First-principles data

- tetragonal CaCoC (P4_2/mmc): r²SCAN (remark: not an altermagnet) transport spin polarization for the optimal current direction 0.00 %, max. AM spin splitting 0.00 eV, average AM spin splitting 0.000 eV
- NbVS4 (Pmmn): r²SCAN+rVV10 volume per atom 18.6 Å³ per atom
- orthorhombic Sr2MoO4 (Pccn): r²SCAN+U density ρ 5.49 g/cm3, energy above the convex hull of competing phases -3 meV/atom
- monoclinic SrBiCoSbO6 (Pc): r²SCAN+U max. atomic moment 2.62 μ_B, magnetic polarization J 0.00 T, ferromagnetic stabilization energy relative to the lowest competing magnetic order -6 meV per magnetic atom
- monoclinic ordered ZnSb0.5As1.5 (P2_1/c): the learned potential PET-MAD, at its own relaxed structure and not DFT's mean atomic volume of the MLFF-optimized structure 24.92 Å³ per atom, E_f (MLIP energies, MLIP-relaxed geometries) -0.153 eV/atom, MLIP energy above competing phases (MLIP-relaxed structures) 35 meV/atom
- Y2Cu5Bi (P4/mmm): r²SCAN density ρ 8.31 g/cm3, energy above the convex hull of competing phases 283 meV/atom, atomization energy per atom 3.89 eV/atom, total density of states (TDOS) at E_F 0.40 per eV per atom
- orthorhombic CuMnSiO4 (Pnma): r²SCAN+U calculated band gap 0.00 eV
- MnNb6O4 (P4/mmm): GGA-PBEsol net spin moment 0.00 Bohr magnetons per atom
- orthorhombic ZnGa2SnN4 (Pmn2_1): r²SCAN net spin moment 0.00 Bohr magnetons per atom
- orthorhombic V(AsO4)F (Pnma): r²SCAN+U+rVV10 volume per atom 12.6 Å³ per atom
- hexagonal Sr5GeP2 (P6_3/mmc): r²SCAN net spin moment 0.00 Bohr magnetons per atom
- hexagonal RbVF3 (P6_3/mmc): HSE calculated minimum direct energy gap 3.88 eV
- orthorhombic silicon(II) oxide (C222_1): r²SCAN formation energy -2.20 eV/atom [lab value: SiO (amorphous): formation enthalpy = -445.6 kJ/mol (298 K)]
- monoclinic FeCo8Ir3B4 (Pm): r²SCAN bulk modulus B_0 258 GPa
- triclinic Pd2SnS12 (P1): r²SCAN+rVV10 bulk modulus B_0 25 GPa
- monoclinic Sc3ZrO (Cm), (42-1) face: r²SCAN surface energy per unit area 1.48 J/m2
- monoclinic NbO(SeO3)F (P2_1/c): r²SCAN+rVV10 volume per atom 14.3 Å³ per atom
- orthorhombic YAl4N5 (Pmn2_1): r²SCAN density ρ 3.93 g/cm3, energy above the convex hull of competing phases 49 meV/atom, atomization energy per atom 5.89 eV/atom
- cubic MnOs (Pm-3m): r²SCAN with spin-orbit coupling in second variation r2SCAN m_orb at the site with the largest local moment 0.086 μ_B
- Bi2ScO6 (P-62m): r²SCAN calculated band gap 0.00 eV
- monoclinic ScSn2SbS6 (P2_1/c): HSE06+D3 formation energy -0.89 eV/atom
- MnPd2 (P-3m1): r²SCAN density ρ 9.94 g/cm3, energy above the convex hull of competing phases 121 meV/atom, atomization energy per atom 4.14 eV/atom, total density of states (TDOS) at E_F 0.40 per eV per atom
- zinc blende beryllium monosulfide (F-43m): r²SCAN formation energy -1.22 eV/atom [lab value: formation enthalpy = -233.9 kJ/mol (298 K)]
- tetragonal LiLuO2 (I4_1/amd): DD-RSH-CAM with spin-orbit coupling calculated energy by which the lowest direct gap exceeds the band gap with the DD-RSH-CAM functional 0.00 eV
- tetragonal MnRhIr (P4/mmm), (100) face: r²SCAN surface energy per unit area 2.63 J/m2
- Zn3RuO5 (P63/mmc): r²SCAN density ρ 6.08 g/cm3, energy above the convex hull of competing phases 201 meV/atom, atomization energy per atom 4.06 eV/atom, total density of states (TDOS) at E_F 0.41 per eV per atom
- rhombohedral Mn2FeOsO6 (R3): r²SCAN+U max. atomic moment 4.11 μ_B, magnetic polarization J 0.22 T, ferromagnetic stabilization energy relative to the lowest competing magnetic order -210 meV per magnetic atom
- Ta6AuC5 (P63/mmc): r²SCAN net spin moment 0.00 Bohr magnetons per atom
- rock-salt CoO (Fm-3m): HSE volume per atom 9.6 Å³ per atom [lab value: volume = 9.71 Å³/atom (diffraction)]
- Zn2SnSiN4 (Pna21): r²SCAN+rVV10 net spin moment 0.00 Bohr magnetons per atom
- trigonal Fe2TaAl (P3m1): r²SCAN net spin moment 0.04 Bohr magnetons per atom
- hexagonal Fe9C (P6_3mc): r²SCAN with spin-orbit coupling in second variation r2SCAN m_orb at the site with the largest local moment 0.051 μ_B